[r²SCAN] wurtzite GaAs (P63mc), -0.75% uniaxial strain along [11-20]: lowest optical phonon at the zone centre (negative if imaginary) = 59.97 cm⁻¹
[DFT-LDA] tungsten phosphide (WP) (I41md, #109), on the lattice of TaP: theoretical band gap = 0.00 eV [experiment: unstrained WP (B31, Pnma): band gap = 0 eV (a metal, no gap)]
[HSEsol] SnSiO4 (Cmmm, #65), on the lattice of SnGeO4: theoretical smallest direct gap = 2.905 eV
[r²SCAN] rock-salt GeSe (Fm-3m): shear modulus (Hill average) = 49.67 GPa, Young's modulus (Hill average) = 118.3 GPa, elastic constant C11 = 176.8 GPa, elastic constant C12 = 7.32 GPa, elastic constant C44 = 34.21 GPa
[GFN1-xTB (tight binding)] SnSi4C5 (Imm2, #44): shear modulus (Hill average) = 121.1 GPa, Young's modulus (Hill average) = 301.0 GPa, Poisson's ratio (Hill average) = 0.242, Vickers hardness (empirical estimate) = 18.29 GPa, longitudinal speed of sound in a polycrystal = 9.248 km/s
[revPBE+D3(BJ)] MgTe (F-43m): volume = 32.3 Å³ per atom [experiment: MgTe (P63mc): volume = 32.42 Å³/atom (diffraction)]
[PBE+D3(BJ)] Ge2CO2 (I-4m2, #119), -3% biaxial strain in the (001) plane, other dimensions held (remark: without LO-TO splitting): top optical phonon = 823 cm⁻¹
[GGA-PBEsol] Ba2ZrSnO6 (P4/mmm, #123) (remark: doubtful): hole mass (harmonic mean over directions) = 1.153 m_e